First-principles data

Measurements on C (Fd-3m) find a shear modulus of 535.1 GPa (single crystal, 0 K), a Young's modulus of 1000 GPa (diamond), a C11 of 1076 GPa (diamond, 300 K), a C12 of 125.2 GPa (diamond) and a C44 of 577.4 GPa (diamond, single crystal, Brillouin scattering). With PBE, we obtain for C [Fd-3m] a shear modulus (Hill average) of 518.4 GPa, a Young's modulus (Hill average) of 1113 GPa, an elastic constant C11 of 1052 GPa, an elastic constant C12 of 125.8 GPa and an elastic constant C44 of 558.8 GPa. With PBE, we obtain for LiSbSe₂ [Cm, monoclinic] a volume of 24.5 Å³/atom. With PBEsol, we obtain for ZrPbO₃ [Pnma, orthorhombic] (uniaxial strain ε = +1% along [010]) an energy relative to the unstrained cell of 0.671 meV/atom and a uniaxial stress, positive in tension of 1.809 GPa. Calculations on NbLiSe₃ [C2/m, monoclinic] with SevenNet-l3i5 (machine-learned potential) (remark: doubtful: it relaxed to a cell whose proportions differ from the given one's by over 8%) yield a shear modulus (Hill average) of 8.57 GPa, a Young's modulus (Hill average) of 22.73 GPa, a Poisson's ratio (Hill average) of 0.326, a longitudinal speed of sound in a polycrystal of 2.661 km/s, a transverse speed of sound in a polycrystal of 1.351 km/s and an elastic Debye temperature of 156.7 K. Calculations on AlGa₂In₃N₆ [P3m1, trigonal] with GFN1-xTB (tight binding) yield a shear modulus (Hill average) of 35.85 GPa, a Young's modulus (Hill average) of 94.49 GPa, an elastic constant C11 of 136.0 GPa, an elastic constant C12 of 60.52 GPa, an elastic constant C13 of 56.00 GPa and an elastic constant C33 of 162.5 GPa. Calculations on ordered Ta₀.₂Nb₀.₈N [Cm, monoclinic] with PET-MAD-S 1.6 (machine-learned potential) yield a lowest optical phonon at the zone centre (negative if imaginary) of 164.9 cm⁻¹. Calculations on LuS [P6₃/mmc, hexagonal] with PET-MAD-S 1.6 (machine-learned potential) yield an energy relative to the rocksalt structure of 154.7 meV/atom. With PET-OMat-S (machine-learned potential), we obtain for ordered Sn₁.₅Si₁.₅N₄ [Pm, monoclinic] an elastic Debye temperature of 479.2 K.